{"compound": "tetragonal Co2VNbTi8", "space_group": "#139", "system": "+3% biaxial strain parallel to (001), zero out-of-plane strain", "method": "r2SCAN meta-GGA", "mean density of states in a window of roughly ±0.4 eV centred on E_F [states/eV per atom]": 1.572}
{"compound": "rhombohedral B6C", "space_group": "#166", "method": "SCAN+rVV10", "mean atomic volume [Å³/atom]": 7.7, "measured": "B6C (Cmcm): volume 8.21 Å³/atom (diffraction)"}
{"compound": "tetragonal In4CuNi", "space_group": "#123", "system": "under an applied pressure of 3 GPa", "method": "r2SCAN+SOC", "mean density of states in a window of roughly ±0.2 eV centred on E_F [states/eV per atom]": 0.330}
{"compound": "CrB-type NbB", "system": "(010) in-plane biaxial strain of +4.5%", "method": "GGA-PBEsol", "mean density of states in a window of roughly ±0.2 eV centred on E_F [states/eV per atom]": 0.237, "average band velocity magnitude at E_F [10⁵ m/s]": 5.231, "strain energy per atom [meV per atom]": 82.77, "mean biaxial stress (tension positive) [GPa]": 24.30}
{"compound": "cubic Rh2Cd", "space_group": "#227", "method": "HSE06 hybrid DFT", "theoretical E_g [eV]": 0.00}
{"compound": "rhombohedral LaNa2CsI6", "space_group": "#146", "method": "HSE06 hybrid DFT", "theoretical direct band gap [eV]": 4.499}
{"compound": "tetragonal AgNaBeSiSe4", "space_group": "#82", "system": "-2.4% uniaxial deformation along [110], cell otherwise fixed", "method": "TM", "strain energy per atom [meV per atom]": 3.187, "uniaxial stress σ (positive in tension) [GPa]": -1.072}
{"compound": "tetragonal SnAg2Ca", "space_group": "#123", "method": "GGA-PBEsol", "product of resistivity and electron mean free path in the ab plane [10⁻¹⁶ Ω m²]": 13.59, "ρ_0 × λ (∥ c) [10⁻¹⁶ Ω m²]": 6.814, "polycrystalline Poisson's ratio ν (Hill average)": 0.320, "speed of sound (longitudinal, polycrystalline) [km/s]": 3.689, "polycrystalline shear wave velocity [km/s]": 1.898, "Debye temperature from elastic constants [K]": 228.0}
{"compound": "SrMgAl", "space_group": "P4/nmm", "method": "HSE06 hybrid DFT", "C33 [GPa]": 33.83, "C44 [GPa]": 21.42, "polycrystalline Poisson's ratio ν (Hill average)": 0.302, "speed of sound (longitudinal, polycrystalline) [km/s]": 4.469, "polycrystalline shear wave velocity [km/s]": 2.382, "Debye temperature from elastic constants [K]": 255.9}
{"compound": "trigonal BaRbSbCl6", "space_group": "#149", "method": "MS-B86bl", "CBM effective mass [m_e]": 1.98}
{"compound": "ScGaAl2N4", "space_group": "P2/m", "method": "r2SCAN meta-GGA", "mean distance between the gallium site and the 6 closest atoms [Å]": 2.143}
{"compound": "cubic AlBaNaH6", "space_group": "#216", "method": "DFT-LDA", "remark": "doubtful: it includes the strain energy of another functional's geometry", "enthalpy of formation [eV atom⁻¹]": -0.43}
{"compound": "TiTa2Al4", "space_group": "I4/mmm", "method": "HSE06 hybrid DFT", "G_VRH [GPa]": 94.87, "Young's modulus (Voigt–Reuss–Hill average) [GPa]": 232.5, "C11 [GPa]": 233.9, "C12 [GPa]": 107.1, "C13 [GPa]": 77.85, "C33 [GPa]": 276.3}
{"compound": "stannite SnZnCu2S4", "system": "+0.75% uniaxial strain parallel to [100]", "method": "AM05", "remark": "doubtful: the gap is so narrow that the bands may be crossed or inverted", "theoretical E_g [eV]": 0.07}
{"compound": "tetragonal ordered IrIn0.2Al0.8", "space_group": "#123", "method": "LAK", "remark": "doubtful: it includes the strain energy of another functional's geometry", "enthalpy of formation [eV atom⁻¹]": -0.91}
{"compound": "TiHfMoC3", "space_group": "Imm2", "method": "HSE12s", "mean density of states in a window of roughly ±0.2 eV centred on E_F [states/eV per atom]": 0.265}